Ta3MoN2 (space group P3m1), -1.5% biaxial strain in the (0001) plane by r²SCAN+SOC => V/N 12.9 Å³/atom
Pt2TiS2Se4 (space group P-3m1, no. 164), +2% biaxial strain in the (0001) plane by GFN1-xTB (tight binding) (remark: doubtful: it relaxed to a cell whose proportions differ from the given one's by over 8%) => V/N 18.4 Å³/atom
Cr2Ba3O8 (space group R-3m, no. 166), +0.75% biaxial strain in the (10-10) plane by LDA => V/N 14.9 Å³/atom [expt.: unstrained Cr2Ba3O8 (R-3m): volume = 15.68 Å³/atom (296 K, diffraction)]
NbNiSi3 (space group Cmmm), -1.6% uniaxial strain along [001] by r²SCAN+rVV10 => V/N 14.0 Å³/atom
Y5N3O3 (space group Pmm2, no. 25) by SevenNet-l3i5 (machine-learned potential) => V/N 20.7 Å³/atom
C5H13Cl3N2Zn (space group P21), at 4 GPa by rVV10 => V/N 9.2 Å³/atom [expt.: C5H13Cl3N2Zn (P21) at ambient pressure: volume = 11.21 Å³/atom (293 K, diffraction)]
CdCu7O8 (space group P3m1), -1% biaxial strain in the (0001) plane by GGA-PBEsol => V/N 11.5 Å³/atom
BiInHg2Sr (space group C2/m, no. 12) by MACE-MPA-0 (machine-learned potential) => V/N 30.5 Å³/atom
Mg2PbS3 (space group P3m1, no. 156) by vdW-DF => V/N 28.1 Å³/atom
V2Pt3 (space group Immm), at 1.5 GPa by MEAM (force field) => V/N 14.2 Å³/atom
GaCuPtSc (space group F-43m, no. 216) by r²SCAN => V/N 15.4 Å³/atom
CoNiSi (space group Pnma), at 10 GPa by GGA-PBEsol => V/N 10.0 Å³/atom